| Formula | Symmetry | Case | experiment | Method | Remark | Result |
|---|---|---|---|---|---|---|
| monoclinic Sr$_{3}$Ga$_{2}$O$_{6}$ | P2$_{1}$/c, No. 14 | (100) facet | - | DFT-r2SCAN | - | surface energy γ 0.6 J m-2 |
| Cr16Ta15NbO88 | R3m | - | - | r²SCAN+rVV10 | - | mass density 4.99 g/cm3; formation energy ΔE$_{cp}$ relative to the most competing phases 0 meV/atom; E$_{coh}$ 6.06 eV/atom |
| tetragonal TaNi$_{9}$Ge$_{2}$ | P4/mmm, No. 123 | (113) facet | - | RPBE | - | DFT-RPBE adsorption energy E$_{ads}$ of H -0.74 eV; DFT-RPBE adsorption energy E$_{ads}$ of O -0.94 eV; ΔE_H* − ΔE_O* (RPBE) 0.21 eV |
| Pt2InSn2 | P63/mmc | (20-21) surface | - | DFT-r2SCAN | - | surface energy γ 0.9 J m-2 |
| Ti3CO2 | Fddd | (010) surface | - | DFT-r2SCAN | - | E$_{vac}$ − E$_{F}$ 2.5 eV |
| tetragonal Al$_{2}$SeO$_{6}$ | P4$_{2}$/mnm, No. 136 | - | - | DFT-HSE06 | - | calculated minimum vertical gap between the valence and conduction bands 3.77 eV; mass density 4.80 g/cm3; formation energy ΔE$_{cp}$ relative to the most competing phases 58 meV/atom |
| antiperovskite Mn$_{3}$SnN | - | - | ordered moment = 2.5 μB (powder, for Mn, 250 K, neutron diffraction), saturation moment per atom = 0.396 μB (perovskite, ferromagnetic, per Mn atom) | DFT-r2SCAN | the magnetic order is undecided | largest atom-resolved magnetic moment 3.31 μ_B; volume magnetization μ$_{0M}$ 0.61 T; magnitude of the spin polarisation P at the Fermi energy 19 %; energy gain of the FM state over the most stable alternative spin configuration -195 meV per magnetic atom |
| olivine Mg$_{2}$SiO$_{4}$ | - | neutral O vacancy | - | r²SCANh | - | change in net magnetic moment per vacancy 0.00 μ_B |
| tetragonal CsBrF | I4/mmm, No. 139 | (110) facet | - | HSE06, as a correction to r²SCAN+rVV10 | - | HSE06 ionization potential 6.54 eV; electron affinity χ of the lowest-energy surface calculated with HSE06 2.50 eV |
| AuCd-type MoIr | - | - | - | DFT-r2SCAN | - | ΔE$_{f}$ -0.3 eV/atom |
| TiZn2Ga | P4/mmm | (101) surface | - | DFT-r2SCAN | - | surface energy γ 1.9 J m-2 |
| AuCu3-type PuPb$_{3}$ | - | - | - | DFT-r2SCAN | - | ΔE$_{f}$ -0.4 eV/atom |
| monoclinic Zn$_{3}$TeSe$_{2}$ | Cc, No. 9 | (010) facet | - | HSE06, as a correction to r²SCAN+rVV10 | - | HSE06 ionization potential 5.97 eV; EA (HSE06) 3.62 eV |
| hexagonal FeInO3 | P63/mmc | - | volume = 11.67 Å³/atom (296 K, diffraction) | DFT-r2SCAN | - | average volume per atom 12 A^3/atom |
| Mn2Fe3Al4 | C2/m | (100-1) surface, slab: large | - | the study of adsorption in BEEF-vdW (on RPBE's structures) | - | BEEF-vdW ensemble uncertainty in the O adsorption energy 0.22 eV; BEEF-vdW ensemble standard deviation of the OOH adsorption energy 0.37 eV; standard deviation of E$_{ads}$(O) − E$_{ads}$(OOH) over the BEEF-vdW ensemble 0.27 eV |
| Ce2SeS | P4/mmm | - | - | DFT-r2SCAN | the magnetic order is undecided | net magnetization 0.0 μ_B/atom |
| orthorhombic Ta$_{2}$NiRh$_{5}$ | Pbam, No. 55 | - | - | the RPA on formation and cohesion (on r²SCAN's orbitals) | - | random-phase-approximation (RPA) formation energy -0.58 eV/atom; E$_{coh}$ (RPA) 6.66 eV/atom |
| trigonal AgPbSbTe$_{3}$ | P3m1, No. 156 | - | - | r²SCANh | - | calculated minimum vertical gap between the valence and conduction bands 0.99 eV; mass density 7.39 g/cm3; formation energy ΔE$_{cp}$ relative to the most competing phases 39 meV/atom |
| HgAl2Te4 | I-4 | - | - | DFT-HSE06 | - | calculated minimum vertical gap between the valence and conduction bands 1.96 eV |
| Ti2WPd | P4/mmm | interstitial He | - | DFT-r2SCAN | in a cell of 16 atoms | binding energy E$_{b}$ of one inserted He atom -3.01 eV; change in cell volume induced by one extra helium atom 7.2 Å3 |
| trigonal Sr$_{24}$CrHf$_{5}$O$_{36}$ | P$\bar{3}$, No. 147 | - | - | r²SCAN0 | the magnetic order is undecided | largest atom-resolved magnetic moment 1.73 μ_B; volume magnetization μ$_{0M}$ 0.02 T |
| CdIn2SiAs4 | I-42m | (102) surface | - | r²SCAN+rVV10 | - | surface energy γ 0.7 J m-2 |
| Ca₃HoPd₄ | #123 | - | - | DFT-r2SCAN | 4f moments left out | net magnetization 0.0 μ_B/atom |
| LiBiO2 | Pbcm | - | - | DFT-HSE06 | - | calculated minimum vertical gap between the valence and conduction bands 2.50 eV; calculated band gap including spin-orbit coupling 2.32 eV |